{"formula": "C₁₀H₄Cl₅NO₂S", "sg": "P-1", "case": "-2% uniaxial strain along [001]", "measured": "unstrained C10H4Cl5NO2S (P-1): volume 15.86 Å³/atom (294 K, diffraction)", "xc": "r2SCAN+D3(BJ)", "mean atomic volume [Å3/atom]": 15.0}